Calculated properties

When Pt2FeSbO8 in No. 44 is calculated with r²SCAN+U, the V/N is 11.0 Å³ per atom. We ran HSE06 on Ga7InN8 in No. 156 and found that its V/N is 11.9 Å³ per atom. In experiments on SiC (R3m), the volume is 10.36 Å³/atom (diffraction). We ran HSE06 on SiC in No. 62 and found that its V/N is 10.6 Å³ per atom. When RuTc3Y2 in No. 194 is calculated with r2SCAN, the V/N is 18.1 Å³ per atom. We ran r2SCAN on Be2NiO3 in Cmc21 and found that its V/N is 8.1 Å³ per atom. Measurements on In2O3 (Ia-3) find a volume of 12.94 Å³/atom (diffraction). When bixbyite In2O3 in No. 206 is calculated with r²SCAN+rVV10, the V/N is 13.0 Å³ per atom. We ran r2SCAN on Bi2O2Te in P-3m1 and found that its V/N is 21.1 Å³ per atom. We ran r2SCAN on NbZr6N8 in No. 38 (nonmagnetic calculation) and found that its V/N is 12.5 Å³ per atom. When Os2AlO6 in No. 136 is calculated with r2SCAN, the V/N is 10.0 Å³ per atom. When TaTi5Hf5CoCa4O28 in No. 1 is calculated with r²SCAN+rVV10, the V/N is 11.7 Å³ per atom. When AgCs4PO4 in No. 14 is calculated with r2SCAN, the V/N is 26.4 Å³ per atom. We ran r²SCAN+rVV10 on Cs2BiSb in P212121 and found that its V/N is 47.9 Å³ per atom.